* rhombohedral SrCrF$_{6}$ in R-3m: DFT-LDA second-order elastic constant C$_{12}$ 77.07 GPa, second-order elastic constant C$_{13}$ 52.21 GPa, second-order elastic constant C$_{33}$ 189.4 GPa, second-order elastic constant C$_{44}$ 29.72 GPa, Hill-averaged Poisson ratio 0.322, isotropic aggregate V$_{P}$ 5.688 km s⁻¹
* tetragonal Hg$_{2}$Be$_{5}$S$_{7}$ in I-4m2: optB88-vdW computed direct band gap 0.990 eV
* tetragonal V$_{8}$W in I4/mmm: GGA-PBEsol lowest zone-center optical phonon frequency (negative if imaginary) 130.1 1/cm
* triclinic PbSnTe$_{2}$ in P-1, ordered, space group P-1: HSE06 hybrid DFT computed bandgap energy 0.52 eV
* orthorhombic VCu$_{2}$ in Immm: GGA-PBEsol bulk modulus B 187 GPa
* D019 WCo3 in P63/mmc, -2.4% biaxial strain in the (0001) plane: EAM (force field) mean atomic volume 11.7 Å³ per atom; vs measured: unstrained WCo3 (P63/mmc): volume = 11.69 Å³/atom (diffraction)
* orthorhombic Ta$_{3}$P$_{4}$ in Immm: GGA-PBEsol E$_{f}$ -0.75 eV per atom
* hexagonal indium monoarsenide in P6$_{3}$mc, lattice fixed to that of InSb: HSE06 hybrid DFT computed bandgap energy 0.00 eV; vs measured: unstrained InAs (F-43m): band gap = 0.35 eV (bulk)
* orthorhombic VMoN$_{2}$ in Pmm2: r2SCAN meta-GGA computed bandgap energy 0.00 eV
* monoclinic ordered Cs$_{1.5}$Rb$_{0.25}$K$_{0.25}$AgP in Cm: r2SCAN meta-GGA computed direct band gap 1.221 eV
* trigonal W$_{2}$Ir$_{3}$Ru$_{3}$ in P-3m1: r2SCAN meta-GGA mass density 18.21 g/cm3, avg. NN distance r$_{NN}$ 2.671 Å, cell length a 5.479 Å, lattice parameter c 8.750 Å, average distance from the W site to its 12 nearest neighbors 2.721 Å
* rhombohedral NaRhSe$_{2}$ in R-3m: HSE06 hybrid DFT computed direct band gap 1.820 eV